## V4Ga3Ge (P4/mmm)
PBEsol results
V/N: 13.6 Å3/atom

## PtInS4 (P-1)
r2SCAN+rVV10 results
V/N: 25.2 Å3/atom

## Mg4VO5 (No. 139)
r2SCAN+U results
V/N: 9.5 Å3/atom

## Nb5Co4Ge (No. 13)
r2SCAN results
V/N: 14.4 Å3/atom

## GeAs2S5 (P-1)
r2SCAN+rVV10 results
V/N: 24.2 Å3/atom

## BaAg4O3 (I-4)
r2SCAN results
V/N: 19.8 Å3/atom

## YVS3 (No. 12)
r2SCAN+rVV10 results
V/N: 21.1 Å3/atom

## Sr4ZnO5 (No. 164)
r2SCAN results
V/N: 17.6 Å3/atom

## Sn2BiF (P4/nmm)
r2SCAN+rVV10 results
V/N: 23.8 Å3/atom

## neodymium ferrite perovskite
r2SCAN results
V/N: 11.9 Å3/atom
expt.: volume = 11.82 Å³/atom (293 K, diffraction)

## CrSnF7 (P21)
r2SCAN+U+rVV10 results
V/N: 11.9 Å3/atom

## CoHfSnO6 (No. 150)
r2SCAN+U+rVV10 results
V/N: 10.9 Å3/atom

## ThCo2 (No. 131)
r2SCAN results
V/N: 18.5 Å3/atom

## boron subphosphide (B6P) (No. 64)
r2SCAN results
V/N: 9.1 Å3/atom

## 2H-vanadium(IV) selenide (No. 194)
r2SCAN+rVV10 results
V/N: 20.5 Å3/atom

## marcasite-type iron diselenide
PBEsol results
V/N: 15.9 Å3/atom
expt.: volume = 16.51 Å³/atom (148 K, diffraction)

## Sb2S (P-3m1)
r2SCAN+D4 results
V/N: 27.7 Å3/atom

## Sc2Ir5BeB2 (No. 127)
r2SCAN results
V/N: 12.7 Å3/atom

## Ba3La2Sb4 (No. 62)
r2SCAN results
V/N: 38.0 Å3/atom

## Y2Sc2ZrP3 (No. 11)
r2SCAN+rVV10 results
V/N: 20.9 Å3/atom

## PdAgGa2 (No. 12)
r2SCAN results
V/N: 16.5 Å3/atom

## NbCr4C2N (R-3m)
r2SCAN results
V/N: 11.1 Å3/atom

## W2SiO6 (No. 4)
r2SCAN results
V/N: 11.3 Å3/atom

## SrCrTiO6 (No. 2)
r2SCAN results
V/N: 14.4 Å3/atom